DFT results

Q: What does r2SCAN, with faces that a learned potential relaxed and DFT didn't give for Ho₈Mg₅Ni₆ (P4/mbm, no. 127) (face: (0 0 1))?
A: The energy of formation of a 5 nm nanocrystal based on surface slabs optimised with an ML potential instead of DFT is -0.074 eV per atom.

Q: What does DD-r2SCANH give for 4H-silicon carbide?
A: The smallest vertical gap relative to the band gap Eg, both from DD-r2SCANH is 1.24 eV.

Measurements on W (Im-3m) find a band gap of 0 eV (a metal, no gap).
Task: estimate the r2SCAN result for bcc tungsten.
Answer: computed electronic band gap 0.0 eV

Task: estimate the r2SCAN result for dilute-limit Cu incorporation in ordered W₀.₅Mo₀.₅ (Cmmm, no. 65).
Answer: Cu solution enthalpy 1.32 eV, Cu dissolution enthalpy under solute-saturated conditions 1.32 eV, Cu solute misfit volume ΔV -3.0 Å^3 and heat of solution at saturation minus that from the element 0.00 eV

Q: What does r2SCAN give for K2Ni3S4 (Fmmm)?
A: The formation energy from the elements is -0.9 eV per atom.

Task: estimate the r2SCAN result for CsCe6O12 (P-3m1).
Answer: weighted surface energy of the Wulff shape 0.54 J/m², dominant facet family's share of the equilibrium crystal shape (ECS) area 50 %, degree of flatness of the equilibrium particle shape 1.97, elongation of the crystal's equilibrium form 1, sphericity (Wulff construction) 0.80 and formation energy E_f of 5 nm NPs -3.460 eV per atom

Task: estimate the r2SCAN result for MgGaON (Pca21).
Answer: computed electronic band gap 2.6 eV

Task: estimate the r2SCAN result for the Y₃Sc₂Sn₃ (0001) surface (P6₃/mcm, no. 193).
Answer: r2SCAN E_ads(CH₄, molecular) -0.33 eV

Q: What does PBEsol give for Ca₆NiGe₅ (P2₁/m, no. 11)?
A: The compression modulus is 48 GPa.

Task: estimate the r2SCAN result for LaRh₂Al₃ (P6/mmm, no. 191).
Answer: signed spin polarisation of the current (majority +, minority −) 8 %, ωp,min over all directions 3.44 eV, highest Drude plasma frequency along any direction 5.81 eV, ρ0λ 14.5 10⁻¹⁶ Ω m², resistivity × electron MFP, best axis 9.5 10⁻¹⁶ Ω m² and product of bulk resistivity and mean free path along the least favourable axis 19.6 10⁻¹⁶ Ω m²

Task: estimate the r2SCAN result for the ThFe₄P₂ (1 0 0) surface (P4₂/mnm, no. 136).
Answer: surface energy γ 1.6 J/m²

Q: What does r2SCAN+U give for Cs2TiCl4 (C2/c)?
A: The ρ_calc is 3.27 g/cm³ and the decomposition energy (negative if stable) is 7 meV per atom.